Calculated properties

hexagonal WSSe [P-6m2, hexagonal], +2.4% shear strain between [1-100] and [0001] / GFN1-xTB (tight binding) (remark: doubtful: it relaxed to a cell whose proportions differ from the given one's by over 8%; without LO-TO splitting) / maximum zone-center phonon frequency (no LO-TO splitting): 439 1/cm; vs experimental value: WSSe (Janus 2H-type monolayer, P3m1): highest zone-centre phonon = 423 cm⁻¹ (monolayer, 10 K, Raman)
rhombohedral In<sub>2</sub>Al<sub>3</sub>As<sub>2</sub>Sb<sub>3</sub> [R3m, rhombohedral], -4.5% biaxial strain in the (0001) plane / DFT-HSE06 (remark: without LO-TO splitting) / maximum zone-center phonon frequency (no LO-TO splitting): 380 1/cm